First-principles data

r2SCAN run on Bi2GeO5 in Cmc21, +1% biaxial strain in the (100) plane finished: cell volume per atom = 15 Å³/atom; vs lab value: unstrained Bi2GeO5 (Cmc21): volume 14.46 Å³/atom (diffraction)
r²SCAN+D3(BJ) run on CO2 in P42/mnm (remark: without LO-TO splitting) finished: top zone-centre optical mode = 2371 1/cm; vs lab value: CO2 (alpha-CO2 (cubic), Pa-3): highest zone-centre phonon 2344 cm⁻¹ (film, 65 K, infrared transmission spectroscopy)
PET-MAD-S 1.6 (machine-learned potential) run on NaClF in I4/mmm, -1.6% biaxial strain in the (110) plane finished: cell volume per atom = 17 Å³/atom
PBEsol run on In3AlP2Sb2 in Pm finished: energy relative to the ordered Fmm2 structure = 11.06 meV/atom
r²SCAN+D3(BJ) run on C6H5NO3 in P21/m, at 2 GPa finished: cell volume per atom = 9 Å³/atom; vs lab value: C6H5NO3 (P21/m) at ambient pressure: volume 9.91 Å³/atom (125 K, diffraction)
HSE06+D3 run on C2H4P4 in Cc finished: theoretical smallest valence-to-conduction band gap at the same k-point = 3.113 eV
TASK run on SrZrSeO6 in P312 finished: electron effective mass = 0.81 m₀
LAK run on FrKCuAuTe2 in P3m1 (remark: doubtful: it includes the strain energy of another functional's geometry) finished: formation energy from the elements = -0.7 eV per atom
MACE-MPA-0 (machine-learned potential) run on MgLaScO4 in Aem2 finished: cell volume per atom = 13 Å³/atom
r²SCAN+D3(BJ) run on gamma-N finished: unit-cell parameter a = 3.904 angstrom, density = 1.220 g/cc; vs lab value: N2 (solid, Pa-3): density 1.03 g/cm³ (corrected to 0 K)
HSE06 run on Na2IrF6 in P-31m, at 7.5 GPa (remark: doubtful) finished: theoretical energy gap = 2.0 eV
HSE06+D3 run on C6H8N10O10 in P-1, +1.6% biaxial strain in the (010) plane, other dimensions held finished: theoretical smallest valence-to-conduction band gap at the same k-point = 3.671 eV, E_strain = 0.203 meV/atom, mean biaxial stress (tension positive) = 0.921 GPa